1. rhombohedral potassium metaniobate: vdW-DF shear modulus (VRH average) 55.63 GPa, E<sub>VRH</sub> 140.8 GPa, ν<sub>H</sub> 0.266, longitudinal sound velocity v<sub>l</sub> (polycrystalline) 6.346 km s⁻¹, polycrystalline transverse sound velocity 3.586 km s⁻¹, Debye characteristic temperature from elastic data 494.8 K
2. ordered WGe<sub>0.5</sub>Si<sub>1.5</sub> (Cm), -3.6% (001) biaxial strain, out-of-plane dimension fixed: GGA-PBE electronic density of states near the Fermi level (within about 0.2 eV) 0.111 states/eV per atom, energy relative to the unstrained structure 67.83 meV atom⁻¹, mean in-plane normal stress in the tension-positive convention -23.23 GPa
3. AuTe2I (Pmma), +1.2% biaxial strain in the (001) plane: GGA-PBE (remark: doubtful) electronic density of states near the Fermi level (within about 0.2 eV) 0.129 states/eV per atom
4. ordered Mg<sub>0.2</sub>Zn<sub>0.8</sub>O (Imm2), uniaxially strained by +2.4% along [010]: rigid-ion Morse (force field) energy relative to the unstrained structure 1.829 meV atom⁻¹, uniaxial stress σ (positive in tension) 1.998 GPa
5. WMoS2Se2 (Cm): PBE+D3(BJ) atomic volume 18.6 Å3/atom
6. LiGaSSe (P3m1): PBE+D3(BJ) E<sub>form</sub> -0.70 eV atom⁻¹
7. Y<sub>3</sub>ScCu<sub>4</sub> (Im-3m), (111) in-plane biaxial strain of -1%: GGA-PBEsol atomic volume 19.0 Å3/atom
8. GaAl<sub>2</sub>P<sub>2</sub>As (Cm), (001) in-plane biaxial strain of +2%: GFN1-xTB (tight binding) atomic volume 22.5 Å3/atom
9. bromide of Millon's base (R3m): PET-OMat-S+D3(BJ) (machine-learned potential) (remark: without LO-TO splitting) highest-frequency Γ mode without LO–TO splitting 434 1/cm
10. TiPtSiGe (Pmn2<sub>1</sub>), uniaxially strained by +1% along [100]: r²SCAN atomic volume 16.0 Å3/atom
11. wurtzite-derived orthorhombic zinc tin nitride (Pna2<sub>1</sub>): HSE03 calculated bandgap 1.15 eV
12. CoPtGe<sub>2</sub> (P2<sub>1</sub>): LDA E<sub>form</sub> -0.17 eV atom⁻¹
13. technetium (Fm-3m): MACE-MPA-0 (machine-learned potential) bulk modulus B<sub>0</sub> 270 GPa [measured: Tc (P63/mmc): bulk modulus 281 GPa]
14. MoTaS<sub>2</sub>Te<sub>2</sub>, sheet: PBE+rVV10L (remark: doubtful) work function 4.82 eV
15. rock-salt NaBr (Fm-3m): PET-OMat-S+D3(BJ) (machine-learned potential) atomic volume 25.6 Å3/atom [measured: volume 26.65 Å³/atom (305 K, diffraction)]
16. ordered SrZr<sub>0.5</sub>Ti<sub>0.5</sub>O<sub>3</sub> (Amm2): LDA density 5.315 g/cm^3, mean nearest-neighbour distance 2.049 Å, unit-cell parameter a 7.881 Å, unit-cell edge length b 5.677 Å, c lattice constant 5.730 Å, mean bond length between the Zr site and its 6 nearest neighbours 2.038 Å